First-principles data

orthorhombic Ba₂SiS₄ [Ama2, No. 40], V_{Ba}× (11-fold site), supercell size: 28 atoms by r2SCAN → calculated widest gap in the density of states around EF 2.948 eV, calculated gap between the highest occupied and lowest unoccupied levels 0.198 eV
AgAlSSe [I212121], P substituting for Se, 1 in 8 by HSE06 → calculated widest gap in the density of states around EF 1.611 eV, calculated gap between the highest occupied and lowest unoccupied levels 0.829 eV, net spin magnetisation per cell 1 Bohr magnetons, largest atomic spin magnetic moment 0.330 Bohr magnetons
monoclinic Sc₂O₃, Sn_{Sc} (site 3 of 3), 1 in every 12 substituted by HSE06 → calculated widest gap in the density of states around EF 4.588 eV, calculated gap between the highest occupied and lowest unoccupied levels 0.000 eV [experimental value: undoped Sc2O3 (Ia-3): band gap 5.9 eV (single crystal)]
tetragonal CdIn₂O₄ [I4₁/amd, No. 141], Ta_{Cd}, 1 in every 4 substituted by r2SCAN → calculated widest gap in the density of states around EF 1.228 eV, calculated gap between the highest occupied and lowest unoccupied levels 0.000 eV
rhombohedral Cd₇Se₃Te₄ [R3m, No. 160] by r2SCAN → calculated widest gap in the density of states around EF 0.653 eV, calculated gap between the highest occupied and lowest unoccupied levels 0.653 eV
orthorhombic CuSiO₃ [Pmma, No. 51], Mo_{Cu}, 1 in every 6 substituted by sX-LDA (remark: not the ground state; doubtful) → calculated widest gap in the density of states around EF 3.265 eV, calculated gap between the highest occupied and lowest unoccupied levels 1.845 eV, net spin magnetisation per cell 7 Bohr magnetons, largest atomic spin magnetic moment 3.238 Bohr magnetons [experimental value: undoped CuSiO3 (dehydrated dioptase, R-3): band gap 3.52 eV (powder, 300 K, UV-VIS reflectance)]
triclinic Al₃PAsSb [P1, No. 1], V_{Al}× (site 2 of 6), supercell size: 48 atoms by LDA → calculated widest gap in the density of states around EF 0.602 eV, calculated gap between the highest occupied and lowest unoccupied levels 0.000 eV
orthorhombic TiSi₄C₅ [Imm2, No. 44], V_{C}× (next to 2 Si and 2 Ti), supercell size: 50 atoms by DD-PBE0 → calculated widest gap in the density of states around EF 1.153 eV, calculated gap between the highest occupied and lowest unoccupied levels 1.153 eV
rhombohedral Y₂Sc₂GaN₅ [R-3m, No. 166] by r2SCAN → calculated widest gap in the density of states around EF 0.740 eV, calculated gap between the highest occupied and lowest unoccupied levels 0.740 eV
monoclinic Pb₃Cd₅S₆Te₂ [Cm, No. 8], P_{S} (site 2 of 6), 1 in every 12 substituted by HSE06 → calculated widest gap in the density of states around EF 1.277 eV, calculated gap between the highest occupied and lowest unoccupied levels 0.000 eV
orthorhombic GaAl₃PAs₃ [Pmm2, No. 25], In_{Ga}, 1 in every 4 substituted by GW (G0W0 from HSE06) → calculated widest gap in the density of states around EF 1.917 eV, calculated gap between the highest occupied and lowest unoccupied levels 1.917 eV
tetragonal ZnTa₂N₄ [I4₁/amd, No. 141], Li_{Zn}, 1 in every 4 substituted by HSE06 → calculated widest gap in the density of states around EF 0.994 eV, calculated gap between the highest occupied and lowest unoccupied levels 0.000 eV